RbAgTa2O6 (Fm-3m) / LDA, of the electrons alone, at long wavelengths / refractive index 2.490 / birefringence 0.000
KTa(PO4)2 (C2/m) / r2SCAN, of the electrons alone, at long wavelengths / birefringence 0.106 / refractive index 1.700
TiNiPt2 (P4/mmm) / DFT-r2SCAN / density 14.83 g/cm³ / energy above competing phases -17 meV/atom / cohesive energy 6.00 eV/atom / states at Fermi level 0.15 per eV per atom
BaPdCuSb2 (I-4m2) / r2SCAN+rVV10 / net magnetic moment 0.00 μB per atom
KLi$_{2}$PS$_{4}$ (I-42m) / DD-RSH-CAM / calculated band gap 4.64 eV
Rb$_{2}$Pd$_{3}$Se$_{4}$ (Fmmm) / r2SCAN+rVV10, averaged at 300 K / mean hole mass 1.54 mₑ
ScTe$_{2}$ (P-3m1) / r2SCAN+rVV10 / density 5.50 g/cm³ / energy above competing phases 160 meV/atom / cohesive energy 4.12 eV/atom / states at Fermi level 0.60 per eV per atom
PbSe$_{2}$ (I4/mcm) / r2SCAN with spin-orbit coupling / inversion energy by r2SCAN (negative if inverted) 0.94 eV
Ba$_{2}$TeO$_{5}$ (C2/c) / DFT-r2SCAN / density 6.27 g/cm³ / energy above competing phases 38 meV/atom / cohesive energy 4.83 eV/atom
scheelite LaNbO$_{4}$, start: r²SCAN / G0W0 from r2SCAN / least direct gap by G0W0 from r2SCAN 6.34 eV / excess of the least direct gap over the band gap by G0W0 from r2SCAN 0.00 eV [observed: LaNbO4 (monoclinic fergusonite, C2/c): band gap 4.35 eV (powder, UV-vis diffuse reflectance)]
ScCr$_{3}$Se$_{4}$S$_{2}$ (P-1) / DFT-HSE06 / calculated least direct gap 0.71 eV
Sb$_{2}$OS$_{2}$ (P2$_{1}$/m) / optB86b-vdW / density 5.18 g/cm³ / energy above competing phases 26 meV/atom [observed: Sb2OS2 (kermesite, P-1): density 4.6 g/cm³]
RbIrPbH$_{6}$ (F-43m) / G0W0 from r2SCAN (with r2SCAN's spin-orbit coupling added) / calculated least direct gap by G0W0 with spin-orbit coupling 3.28 eV / calculated excess of the least direct gap over the band gap by G0W0 with spin-orbit coupling 0.27 eV
CsSbO$_{2}$ (C2/c) / r2SCAN+rVV10 / change of the mean refractive index with pressure 28.38 10⁻³ per GPa / largest stress-optic coefficient 35.26 per TPa / largest acousto-optic figure of merit for longitudinal sound 42.1 10⁻¹⁵ s³/kg / largest Brillouin figure n⁷p²/ρv 401.7 10⁻⁹ m² s/kg
Ba2ZnWO6 (Fm-3m) / DFT-HSE06 / net magnetic moment 0.00 μB per atom
YNiGe3 (Cmmm) / r2SCAN, from the Fermi surface / mean plasma frequency 4.11 eV
Li2RhP2 (Cmc21) / DFT-r2SCAN / calculated band gap 0.00 eV
RbScW$_{2}$O$_{8}$ (P-3m1) / DFT-HSE06 / calculated band gap 5.83 eV
Ag$_{2}$BaSe$_{2}$ (P-3m1) / DFT-HSE06 / calculated least direct gap 1.61 eV
zinc-blende GaP (F-43m) / r2SCAN, of the electrons alone, at long wavelengths / refractive index 3.060 / birefringence 0.000 [observed: refractive index 3.0379 (at 2000 nm, minimum deviation in a prism)]
Sr19Sn5Te24 (Pm), gap: HSE06, wavelength: 589, thickness: 500 / r2SCAN+rVV10 with independent particles and HSE06's gap, at long wavelengths / long-wave refractive index by independent particles 2.79 / long-wave birefringence by independent particles 0.208
CaPd$_{2}$Ga$_{2}$ (I4/mmm), wavelength: 633, thickness: 10 / DFT-PBE / chroma C* 18 / share of sunlight that a flat surface absorbs 31 % / transmittance of daylight through a film 10 nm thick 45 % / width of the hyperbolic range of photon energy 0.00 eV / contrast of the reflectance between polarisations at 633 nm 10 points
RbGeCl3 (R3m) / DFT-PBEsol / density 3.07 g/cm³
KCu2S2 (P-3m1) / DFT-r2SCAN / formation energy -0.67 eV per atom